Calculated properties

Q: What does DFT (PBE) give for AuSbO2 (space group R-3m) (remark: doubtful)?
A: The E_f is -0.36 eV atom⁻¹.

Task: estimate the DFT (PBE) result for YLa3O6 (space group Cm, #8).
Answer: E_f -3.45 eV atom⁻¹

Q: What does rev-vdW-DF2 give for ReMoS4 (space group P-6m2, #187)?
A: The E_f is -0.71 eV atom⁻¹.

Q: What does DFT (PBE) give for CrTa7N8 (space group P-3m1, #164) (remark: doubtful: it includes the strain energy of another functional's geometry)?
A: The E_f is -0.83 eV atom⁻¹.

Q: What does PET-MAD-S 1.6 (machine-learned potential) give for Ga2La (space group P6/mmm, #191)?
A: The E_f is -0.81 eV atom⁻¹.
Measurements on it find a formation enthalpy of -207.6 kJ/mol (298 K, direct synthesis calorimetry).

Task: estimate the DFT (PBEsol) result for Mg5CdSe6 (space group P3m1, #156).
Answer: E_f -1.11 eV atom⁻¹

Task: estimate the PET-OMAD-S+D3(BJ) (machine-learned potential) result for BiSbS3 (space group R3m, #160).
Answer: E_f -0.44 eV atom⁻¹

Task: estimate the PBE+D3(BJ) result for VW3S2Se6 (space group Pm, #6).
Answer: E_f -0.67 eV atom⁻¹

Task: estimate the r2SCAN+D3(BJ) result for Mo4Se3Te5 (space group Pm).
Answer: E_f -0.39 eV atom⁻¹

Task: estimate the PBE+rVV10L result for AlSc2P3 (space group P-6m2, #187) (remark: doubtful: it includes the strain energy of another functional's geometry).
Answer: E_f -0.98 eV atom⁻¹

Task: estimate the DFT (PBEsol) result for ScBiRu2O6 (space group P4/mmm).
Answer: E_f -1.20 eV atom⁻¹

Q: What does DFT (PBEsol) give for CdZnIn4O8 (space group F-43m)?
A: The E_f is -1.55 eV atom⁻¹.